{"formula": "V₂MoO₈", "sg": "Cmm2, orthorhombic", "case": "-2% biaxial strain in the (001) plane", "xc": "r2SCAN", "energy difference ΔE with respect to the unstrained lattice [meV/atom]": 10.04}
{"formula": "CaTiN₂", "sg": "Pmmn, orthorhombic", "xc": "LDA", "volume [Å3/atom]": 12.8, "lab value": "volume 13.41 Å³/atom (293 K, diffraction)"}
{"formula": "ScSbO₄", "sg": "P2₁/c, monoclinic", "xc": "LDA", "directionally averaged hole effective mass (harmonic mean) [m_0]": 1.765}
{"formula": "ZrSnPtS₆", "sg": "P3m1, trigonal", "xc": "PET-MAD-S 1.6+D3(BJ) (machine-learned potential)", "lowest optical phonon frequency at Γ (imaginary shown as negative) [1/cm]": 27.93}
{"formula": "PdNb2S4Se2", "sg": "C2/m", "case": "-0.5% uniaxial strain along [010]", "xc": "rVV10", "DOS near E_F (about ±0.2 eV) [states/eV per atom]": 0.174, "energy difference ΔE with respect to the unstrained lattice [meV/atom]": 0.236, "uniaxial stress (tension positive) [GPa]": -0.758}
{"formula": "MgHfF₆", "sg": "R3̄, rhombohedral", "xc": "HSE06", "formation enthalpy [eV/atom]": -3.89}
{"formula": "HfCuGa", "sg": "Immm, orthorhombic", "xc": "PBEsol", "DOS near E_F (about ±0.2 eV) [states/eV per atom]": 0.655, "directionally averaged bare plasma frequency [eV]": 4.355, "direction-averaged ρλ [10⁻¹⁶ Ω m²]": 11.97}
{"formula": "InAl₂SbAs₂", "sg": "Immm, orthorhombic", "xc": "PBEsol", "remark": "without LO-TO splitting", "maximum zone-center phonon frequency (no LO-TO splitting) [1/cm]": 249}
{"formula": "Rb₂Li₂SSe", "sg": "P4mm, tetragonal", "xc": "LDA", "theoretical E_g [eV]": 2.40}
{"formula": "aluminium sulphide", "sg": "C2/m, monoclinic", "case": "on the lattice of Ga2S3", "xc": "HSE06+D3(BJ)", "remark": "without LO-TO splitting", "maximum zone-center phonon frequency (no LO-TO splitting) [1/cm]": 556}
{"formula": "β′-molybdic oxide", "case": "-1% biaxial strain in the (001) plane", "xc": "PBEsol", "ε_s": 252.8, "lab value": "unstrained MoO3 (Pnma): static permittivity 35 (298 K)"}
{"formula": "TiAs", "sg": "P-6m2", "case": "-3% biaxial strain in the (0001) plane, other dimensions held", "xc": "TPSS", "DOS near E_F (about ±0.2 eV) [states/eV per atom]": 0.726, "average electron speed at the Fermi level [10⁵ m/s]": 2.703, "spin polarisation near the Fermi level [%]": -25.13, "maximum spin magnetic moment on a single atom [μ_B]": 0.511, "energy difference ΔE with respect to the unstrained lattice [meV/atom]": 25.46, "mean in-plane normal stress in the tension-positive convention [GPa]": -7.534}
{"formula": "Hf2MoAg", "sg": "P4/mmm", "xc": "r2SCAN+SOC", "theoretical E_g [eV]": 0.00}
{"formula": "Pb3ZnSe3Te", "sg": "R3m", "case": "on the lattice of Pb3CdSe3Te", "xc": "r2SCAN", "lowest optical phonon frequency at Γ (imaginary shown as negative) [1/cm]": -34.80}
{"formula": "CaLaRuCu", "sg": "Amm2, orthorhombic", "xc": "MACE-MPA-0 (machine-learned potential)", "lowest optical phonon frequency at Γ (imaginary shown as negative) [1/cm]": 32.52}
{"formula": "ZrSn₂O₆", "sg": "P3̄1m, trigonal", "xc": "LDA", "remark": "without LO-TO splitting", "maximum zone-center phonon frequency (no LO-TO splitting) [1/cm]": 715}
{"formula": "Cs₂Sr₂PBi", "sg": "P4mm, tetragonal", "case": "+3% biaxial strain in the (100) plane, other dimensions held", "xc": "r2SCAN", "lowest optical phonon frequency at Γ (imaginary shown as negative) [1/cm]": 18.57}
{"formula": "LiIn₂SbTe₂", "sg": "I4̄m2, tetragonal", "case": "+0.75% biaxial strain in the (110) plane", "xc": "PET-OMAD-S (machine-learned potential)", "lowest optical phonon frequency at Γ (imaginary shown as negative) [1/cm]": 38.49}
{"formula": "Li₂PbGeS₃Se", "sg": "Cm, monoclinic", "case": "+2% biaxial strain in the (010) plane, other dimensions held", "xc": "PBEsol", "theoretical direct band gap [eV]": 2.064}
{"formula": "Sc₂Zr₃N₄", "sg": "P3̄m1, trigonal", "xc": "BEEF-vdW", "remark": "doubtful", "DOS near E_F (about ±0.2 eV) [states/eV per atom]": 0.385}
{"formula": "Rb₄SnPbAs₄", "sg": "I222, orthorhombic", "xc": "PET-OMat-S (machine-learned potential)", "volume [Å3/atom]": 39.2}
{"formula": "BaPH", "sg": "R3m, rhombohedral", "xc": "r2SCAN-L", "directionally averaged hole effective mass (harmonic mean) [m_0]": 0.407}
{"formula": "Lu₂HfN₃", "sg": "P3̄m1, trigonal", "case": "on the lattice of Y2HfN3", "xc": "r2SCAN", "average nearest-neighbor distance [angstrom]": 2.348, "mean Lu-site bond distance (CN = 6) [angstrom]": 2.409}
{"formula": "Ca₂RhAgGa", "sg": "Imm2, orthorhombic", "xc": "MACE-MPA-0 (machine-learned potential)", "volume [Å3/atom]": 22.6}
{"formula": "KMg₄As₃", "sg": "R3̄m, rhombohedral", "xc": "r2SCAN+D3(BJ)", "lowest optical phonon frequency at Γ (imaginary shown as negative) [1/cm]": 71.56, "average electronic part of the relative permittivity": 6.635, "long-wavelength refractive index n_∞ averaged over polarisation directions": 2.576}
{"formula": "tetrabromosilane", "sg": "I4̄2m, tetragonal", "xc": "LDA", "volume [Å3/atom]": 30.3, "lab value": "SiBr4 (P21/c): volume 33.91 Å³/atom (147 K, diffraction)"}
{"formula": "TiRuNiAl", "sg": "P4mm", "xc": "r2SCAN", "volume [Å3/atom]": 13.3}
{"formula": "V₂MnRu₂Ir", "sg": "I4/mmm, tetragonal", "xc": "HSE06", "remark": "not the ground state; doubtful: the cell and its end members may not have kept one structure", "E_mix (ref. V₂MnRu₃ and V₂MnIr₃, both P4/mmm) [meV/atom]": -25.40}
{"formula": "NaMg₂InSeS₃", "sg": "Cm, monoclinic", "xc": "PBEsol", "volume [Å3/atom]": 25.2}
{"formula": "Hf₂CuPdAl₂", "sg": "C2/m, monoclinic", "xc": "PBEsol", "volume [Å3/atom]": 16.0}
{"formula": "InAl3Ga3P4Sb3", "sg": "Cm", "xc": "optB88-vdW", "theoretical E_g [eV]": 0.35}
{"formula": "TaMoCN", "sg": "Pmm2, orthorhombic", "xc": "PET-OMat-S (machine-learned potential)", "G_Hill [GPa]": 225.6, "Young's modulus E in the Hill approximation [GPa]": 555.4, "isotropic Poisson ratio (VRH)": 0.231, "polycrystalline longitudinal sound velocity [km/s]": 7.415, "transverse wave speed c_T in a polycrystalline solid [km/s]": 4.385, "Debye characteristic temperature from elastic data [K]": 655.9}